Computed values

Compound	Symmetry	System	Theory	Remark	Result	observed
HfSn4S7Se3	P1	point defect Te_Se (site 1 of 3), sublattice concentration 1/6	PBE0@PBE	-	theoretical largest energy gap near the Fermi level 1.577 eV; theoretical E_LUMO − E_HOMO 1.577 eV	-
GeSb2Te4	R3m	point defect Pb_Sb (site 1 of 2), sublattice concentration 1/8	r²SCAN	-	theoretical largest energy gap near the Fermi level 0.223 eV; theoretical E_LUMO − E_HOMO 0.000 eV	-
Li2MnO2	P-3m1	point defect N_O, 25% N doping	HSE03	doubtful	theoretical largest energy gap near the Fermi level 0.692 eV	-
ordered MoSe0.5Te1.5	P-3m1	neutral point defect Se_Te (site 1 of 3), cell size N_atoms = 36	HSE06	-	theoretical largest energy gap near the Fermi level 0.800 eV; theoretical E_LUMO − E_HOMO 0.800 eV	-
ordered WS1.5Se0.5	P3m1	point defect As_Se, sublattice concentration 1/4	GFN1-xTB (tight binding)	doubtful: it relaxed to a cell whose proportions differ from the given one's by over 8%	theoretical largest energy gap near the Fermi level 1.032 eV; theoretical E_LUMO − E_HOMO 0.000 eV	-
Si3CO8	C2	Al substituting for Si (site 2 of 2), 1 in 12	r²SCAN	-	theoretical largest energy gap near the Fermi level 6.371 eV; theoretical E_LUMO − E_HOMO 0.021 eV	-
SiSn	F-43m	-	optB86b-vdW	-	theoretical largest energy gap near the Fermi level 0.439 eV; theoretical E_LUMO − E_HOMO 0.439 eV	-
ordered Ge0.7Si0.3	Cm	point defect B_Si (site 3 of 3), sublattice concentration 1/9	r²SCAN	-	theoretical largest energy gap near the Fermi level 0.607 eV; theoretical E_LUMO − E_HOMO 0.000 eV	-
SrAlSnH	P3m1	-	TPSS	-	theoretical largest energy gap near the Fermi level 0.600 eV; theoretical E_LUMO − E_HOMO 0.600 eV	-
Cd3TeO6	P21/c	In substituting for Cd (7-fold site), 8.33% In	TPSS	doubtful	theoretical largest energy gap near the Fermi level 0.615 eV	-
GaN	P6_3mc	neutral point defect V_N, 36-atom simulation cell, +3.6% equibiaxial strain parallel to (0001)	PBE	-	theoretical largest energy gap near the Fermi level 1.839 eV; theoretical E_LUMO − E_HOMO 0.000 eV	undoped GaN (hexagonal, P63mc): band gap 3.5 eV (0 K)
ordered In0.5Ga0.5N	Pmc2_1	-	RPBE	-	theoretical largest energy gap near the Fermi level 0.688 eV; theoretical E_LUMO − E_HOMO 0.688 eV	In0.5Ga0.5N (alloy, wurtzite, P63mc): band gap 1.75 eV (film, 295 K, optical absorption)
TiSi3O8	Immm	point defect N_O (site 2 of 3), sublattice concentration 1/24	PW91	doubtful	theoretical largest energy gap near the Fermi level 0.867 eV	-
demicheleite-(Cl) (BiSCl)	Pnma	-	HSE06@PBE	-	theoretical largest energy gap near the Fermi level 2.475 eV; theoretical E_LUMO − E_HOMO 2.475 eV	band gap 1.89 eV (experimental value quoted from Springer Materials)
HfTiZr2O8	I-42m	neutral Ti-on-Zr antisite, 24-atom cell	HSE06	-	theoretical largest energy gap near the Fermi level 4.713 eV; theoretical E_LUMO − E_HOMO 4.713 eV	-
2H-Si0.5Ge0.5	-	-	HSE06@PBE	-	theoretical largest energy gap near the Fermi level 0.957 eV; theoretical E_LUMO − E_HOMO 0.957 eV	Si0.5Ge0.5 (alloy, amorphous): optical gap 1.45 eV (film, hydrogenated a-Si,Ge:H, about 50 at.% Ge, glow discharge, Tauc plot)
CsKPdBr4	Pmmm	-	B3LYP	doubtful	theoretical largest energy gap near the Fermi level 3.070 eV	-
WS2	P6_3/mmc	point defect Ga_W, 25% Ga doping	GFN1-xTB (tight binding)	doubtful: it relaxed to a cell whose proportions differ from the given one's by over 8%	theoretical largest energy gap near the Fermi level 1.235 eV; theoretical E_LUMO − E_HOMO 0.000 eV	undoped WS2 (P63/mmc): band gap 1.35 eV (indirect)
Ba3SrH6N2Se12	P-6	point defect P_Se (2-fold site), sublattice concentration 1/12	r²SCAN	-	theoretical largest energy gap near the Fermi level 0.378 eV; theoretical E_LUMO − E_HOMO 0.378 eV	-
GeAs	-	two-dimensional structure	LDA	-	theoretical largest energy gap near the Fermi level 1.399 eV; theoretical E_LUMO − E_HOMO 1.399 eV	-
KNaSe	F-43m	point defect Sr_K, 25% Sr doping	PBE	-	theoretical largest energy gap near the Fermi level 1.543 eV; theoretical E_LUMO − E_HOMO 0.000 eV	-
ZnV2O6	C2	neutral O vacancy (site 2 of 3), 36-atom cell	vdW-DF2	-	theoretical largest energy gap near the Fermi level 1.657 eV; theoretical E_LUMO − E_HOMO 0.000 eV	undoped ZnV2O6 (C2/m): band gap 2.09 eV (powder, diffuse reflectance)
Cs2NiO2	I4/mmm	neutral Cs vacancy, 25-atom cell	LDA	doubtful: the moment doesn't fit the electron count, so bands are partly filled on this k-mesh	theoretical largest energy gap near the Fermi level 0.893 eV; theoretical E_LUMO − E_HOMO 0.000 eV	-
W2Mo2Se5Te3	P3m1	point defect S_Se (site 4 of 5), sublattice concentration 1/15	HSE06@PBE	-	theoretical largest energy gap near the Fermi level 0.726 eV; theoretical E_LUMO − E_HOMO 0.726 eV	-